Simulation summary

As3Ba2 in No. 14; r2SCAN+rVV10; computed smallest direct gap 0.87 eV
CaV3O8 in C2/m; HSE; computed smallest direct gap 2.63 eV
Br2CoFRb in No. 11; r2SCAN+U+rVV10; computed smallest direct gap 3.19 eV
KMoRbSe4 in No. 11; HSE; computed smallest direct gap 1.73 eV; computed band gap with SOC 1.66 eV
C10H9CuN2O8 in P-1; HSE; computed smallest direct gap 2.18 eV; computed band gap with SOC 2.17 eV
Pb2VOF6 in C2/c; HSE; computed smallest direct gap 3.99 eV; computed band gap with SOC 3.91 eV
K2Te2Zn in No. 72; HSE; computed smallest direct gap 3.09 eV; computed band gap with SOC 2.64 eV; computed lowest direct energy gap with spin–orbit effects 2.84 eV; vs lab value: band gap 3.0 eV (powder, optical)
H4I2KN in No. 141; HSE; computed smallest direct gap 4.72 eV; computed band gap with SOC 4.38 eV; computed lowest direct energy gap with spin–orbit effects 4.38 eV
CoCr3P6Te2O24 in P1; HSE; computed smallest direct gap 2.54 eV; computed band gap with SOC 1.94 eV
Ba2O5Re in No. 62; HSE; computed smallest direct gap 1.40 eV
C10H16MgO14 in P2/m; HSE; computed smallest direct gap 4.11 eV; computed band gap with SOC 4.04 eV
Li2NpN2 in P-3m1; HSE; computed smallest direct gap 2.44 eV
HITeTi in No. 160; HSE; computed smallest direct gap 2.00 eV; computed band gap with SOC 1.32 eV; computed lowest direct energy gap with spin–orbit effects 1.75 eV
AsCoO4Rb in No. 148; HSE; computed smallest direct gap 3.77 eV
AlBaH5 in No. 33; GW (G0W0 from r2SCAN); computed smallest direct gap 4.88 eV; Z_VBM 0.79; renormalisation factor Z at the conduction-band minimum 0.82; computed band gap with SOC 4.72 eV; computed lowest direct energy gap with spin–orbit effects 4.88 eV
Y4Al2O9 in P21/c; HSE; computed smallest direct gap 6.09 eV; computed band gap with SOC 6.04 eV
ILi3Te in No. 11; HSE; computed smallest direct gap 3.65 eV; computed band gap with SOC 3.38 eV; computed lowest direct energy gap with spin–orbit effects 3.38 eV
AuOSeY in No. 67; HSE; computed smallest direct gap 1.28 eV; computed band gap with SOC 1.03 eV; computed lowest direct energy gap with spin–orbit effects 1.03 eV
CuF6GaK in No. 14; r²SCAN; computed smallest direct gap 1.56 eV
Cs2CeCl6 in P-3m1; r2SCAN+rVV10; computed smallest direct gap 1.86 eV
AsFeO5Zn in No. 19; HSE; computed smallest direct gap 3.59 eV
Br5HgLiTl2 in No. 36; r2SCAN+rVV10; computed smallest direct gap 1.83 eV; computed band gap with SOC 1.77 eV
Br3La9Sb16 in No. 176; HSE; computed smallest direct gap 0.42 eV
Co4MgO8 in No. 12; r2SCAN+U; computed smallest direct gap 1.44 eV